Simulation summary

Formula, Symmetry, System, Functional, Remark, Result, expt.
ordered Sc0.5In0.5N, "C2/m, monoclinic", "(001) biaxial strain, ε = -1.5%", PET-MAD-S 1.6 (machine-learned potential), without LO-TO splitting, highest-frequency Γ mode without LO–TO splitting 627 cm-1, -
cubic calcium titanate, -, -, GW (G₀W₀@LDA), -, calculated E_g (direct) 3.956 eV, "CaTiO3 (orthorhombic perovskite, Pnma): smallest direct gap = 3.5 eV (Gamma-Gamma, approximate)"
Nb1 Ta1 Te5, "Pm, monoclinic", at a pressure of 2 GPa, PET-OMAD-S (machine-learned potential), -, volume 33.2 Å^3/atom, -
Hf4Zr4C3N5, Cm, -, PET-MAD-S 1.6 (machine-learned potential), -, lowest zone-center optical phonon frequency (negative if imaginary) 91.65 cm-1, -
tetragonal rutile tin dioxide, -, at a pressure of 4 GPa, DFT-PBEsol, -, volume 12.0 Å^3/atom, SnO2 (P42/mnm) at ambient pressure: volume = 11.92 Å³/atom (diffraction)
MnCoB2, Pmn21, +1.6% uniaxial strain along [100], DFT (LDA), -, net spin moment 0.46 Bohr magnetons per atom, "unstrained Co0.5Mn0.5B (alloy, Pnma): saturation moment per atom = 0.4245 μB (VSM)"
C2 Si1 Zr1, "P3m1, trigonal", "(0001) biaxial strain, ε = +0.8%", PET-OMat-S (machine-learned potential), -, volume 13.7 Å^3/atom, -
ordered Ga0.2Al0.8As, "Cm, monoclinic", -3% [001] uniaxial strain, DFT-r2SCAN, doubtful, effective mass of electrons 0.32 m_e, -
ordered W0.5Mo0.5Si2, "P2, monoclinic", "(001) biaxial strain, ε = -3%", PET-OMat-S (machine-learned potential), -, volume 13.1 Å^3/atom, -
Fe2Co4InSi, R-3m, -, DFT-PBEsol, doubtful, electronic density of states near the Fermi level (within about 0.2 eV) 0.462 states/eV per atom; electron spin polarization in an energy window around E_F -16.21 %, -
cubic BaTiO3, Pm-3m, +5.4% shear strain between [110] and [001], mBJ, doubtful, direction-averaged hole mass m_h (harmonic mean) 0.667 m_e, -
Co5 Rh1 W2, "Amm2, orthorhombic", -, DFT-PBEsol, -, electronic density of states near the Fermi level (within about 0.2 eV) 0.709 states/eV per atom; electron spin polarization in an energy window around E_F -9.59 %; maximum local spin moment 0.444 μ_B, -